Within GFN1-xTB (tight binding), orthorhombic Ti4CN3 in Cmmm is found to have a volume per atom of 9.4 Å³ per atom.

Within WC, tetragonal Hf4ZrMn5 in P4/mmm (ferromagnetically ordered) is found to have a magnetization M of 0.31 μB/atom.

Within LDA, rhombohedral Y6IrO12 in R-3 ([0001] axis strained uniaxially by +4.5%) is found to have a computed band gap Eg of 0.29 eV.

Within LAK, cubic YGaBr6 in Fm-3m (remark: doubtful) is found to have a direction-averaged hole mass mh (harmonic mean) of 1.255 m_e.

Within r2SCAN, tetragonal AgZnAsO4 in I-4 is found to have a formation energy per atom of -1.24 eV per atom.

orthorhombic La3Rh4Ge4 in Immm was studied in r2SCAN, where its a-axis length equals 4.192 Å, its lattice parameter b equals 4.245 Å, its c equals 25.35 Å, its mass density equals 8.237 g/cc and its ⟨dNN⟩ equals 2.672 Å. Experimentally, it has a = 4.175, b = 4.241, c = 25.234 Å (X-ray diffraction, on the paper's own axes) and a density of 8.32 g/cm³ (U3Ni4Si4 type).

rhombohedral Cs2LuScS4 in R-3m was studied in r2SCAN, where its computed band gap Eg equals 2.14 eV.

Within PBEsol, trigonal PbZnBiH in P3m1 is found to have a lowest ω_opt(Γ) (< 0 if imaginary) of -62.55 cm⁻¹.

rhombohedral SrScS2 in R-3m was studied in HSE12s (remark: without LO-TO splitting), where its highest optical phonon frequency at Γ equals 300 cm⁻¹.

CdHgSeTe in Pmm2 was studied in r2SCAN (remark: without LO-TO splitting), where its highest optical phonon frequency at Γ equals 169 cm⁻¹.

Within PET-OMat-S+D3(BJ) (machine-learned potential), tetragonal RbLiSe in P4/nmm ([100] axis strained uniaxially by +1.2%) is found to have a volume per atom of 25.6 Å³ per atom.

triclinic C6Al2Cl10N2S4 in P-1 (+2% [001] uniaxial strain, lateral dimensions fixed) was studied in LDA (remark: doubtful), where its direction-averaged hole mass mh (harmonic mean) equals 2.540 m_e.